* BaNiGa (P6₃/mmc, No. 194): N12 V/N 24.4 Å^3/atom
* MgZr₂Rh (P4mm, No. 99), at 6 GPa: HISS V/N 18.5 Å^3/atom
* CsAlBiH (P3m1): SG4 V/N 29.3 Å^3/atom
* Sc₂RuPt (P4/mmm, No. 123), +1% biaxial strain in the (100) plane: r2SCAN V/N 17.2 Å^3/atom
* CaGa₂SiN₄ (I-42m, No. 121), at 3 GPa: PBEsol V/N 11.4 Å^3/atom
* tetragonal ZrO₂: SevenNet-0 (machine-learned potential) V/N 11.8 Å^3/atom [observed: volume = 11.16 Å³/atom (diffraction)]
* β-MgAgSb: HSE06 V/N 22.3 Å^3/atom [observed: MgAgSb (I-4c2): volume = 22.27 Å³/atom (diffraction)]
* Zn₂C (P6₃/mmc, No. 194): r2SCAN+SOC V/N 13.9 Å^3/atom
* LaYV₂O₈ (I-4, No. 82), -2% biaxial strain in the (100) plane: PBEsol V/N 12.2 Å^3/atom
* LiCd2AlS4 (I-42m): PBEsol V/N 22.1 Å^3/atom
* InLaPt₂Al₂ (P-3m1, No. 164): rev-vdW-DF2 V/N 20.3 Å^3/atom
* Cr3Si-type Nb₃Rh, +0.5% uniaxial strain along [110]: PET-OMat-S (machine-learned potential) V/N 17.3 Å^3/atom [observed: unstrained Nb3Rh (Pm-3n): volume = 16.73 Å³/atom (diffraction)]
* W₆IrNi (Pm-3, No. 200): PBEsol V/N 15.0 Å^3/atom
* Hf₂ZrTiO₈ (Cmm2, No. 35), +1.2% biaxial strain in the (001) plane: HSEsol V/N 12.0 Å^3/atom
* B₄N₂PAs (P3m1, No. 156): GFN1-xTB (tight binding) V/N 9.4 Å^3/atom
* TaNi₆Sn (P4/mmm, No. 123): PBEsol V/N 12.2 Å^3/atom
* TiMo₃ (Immm, No. 71): r2SCAN V/N 15.6 Å^3/atom
* orthorhombic Bi₂SiO₅ (Cmc2₁, No. 36), -2% uniaxial strain along [100]: PET-OMAD-S+D3(BJ) (machine-learned potential) V/N 13.3 Å^3/atom
* Cs₄Au₂PAs (Amm2, No. 38): PET-MAD-S 1.6 (machine-learned potential) V/N 36.2 Å^3/atom
* Al5P4As (I-4m2), -1.2% uniaxial strain along [100]: PBEsol V/N 20.8 Å^3/atom
* NaBeBi (P6₃/mmc, No. 194): PET-OMat-S+D3(BJ) (machine-learned potential) V/N 23.5 Å^3/atom
* Fe₃Ge (Fm-3m, No. 225), -2.4% uniaxial strain along [111]: r2SCAN+rVV10 V/N 11.6 Å^3/atom [observed: unstrained Fe3Ge (P63/mmc): volume = 12.21 Å³/atom (diffraction)]
* Rb₃ZnF₆ (P-1, No. 2): PBEsol V/N 18.1 Å^3/atom
* CaBe (Pmma, No. 51): PBEsol V/N 24.5 Å^3/atom
* rutile-type CaCl₂: HSE06 V/N 28.9 Å^3/atom [observed: CaCl2 (Pnnm): volume = 28.09 Å³/atom (diffraction)]
* Ta2AlC (R-3m): LDA V/N 14.1 Å^3/atom
* Cs₃ClI₂ (P-3m1, No. 164): r2SCAN+D4 V/N 52.2 Å^3/atom
* LuCu₂O₄ (I4₁/a, No. 88): r2SCAN V/N 10.5 Å^3/atom
* ordered Bi₂Se₀.₅Te₂.₅ (C2/m, No. 12): rVV10 V/N 35.1 Å^3/atom
* AlN (F-43m, No. 216), +1% biaxial strain in the (001) plane: SevenNet-l3i5 (machine-learned potential) V/N 10.7 Å^3/atom [observed: unstrained AlN (P63mc): volume = 10.43 Å³/atom (diffraction)]
* PbVO2H (P4/mmm): PBEsol (remark: not the ground state; doubtful) V/N 11.4 Å^3/atom
* SiS₂ (Pna2₁, No. 33): PBEsol V/N 21.5 Å^3/atom [observed: SiS2 (I-42d): volume = 21.34 Å³/atom (diffraction)]